Ti2CGe MAX phase (P63/mmc) (+1.5% biaxial strain in the (10-10) plane) was studied in MS-PBEl, where its theoretical Eg equals 0.00 eV. Measurements on unstrained Ti2CGe (P63/mmc) find a band gap of 0 eV (a metal, no gap). Within DFT (r2SCAN), Sr2Si2As3P (C2) is found to have an atomic volume of 24.9 Å3/atom. Within PET-OMAD-S (machine-learned potential), ZnHfO3 (R-3, No. 148) is found to have an atomic volume of 11.4 Å3/atom. ordered Cd0.5Hg0.5Se0.75Te0.25 (R3m, No. 160) was studied in revTPSS (remark: doubtful: it includes the strain energy of another functional's geometry), where its ΔHf equals -0.30 eV/atom.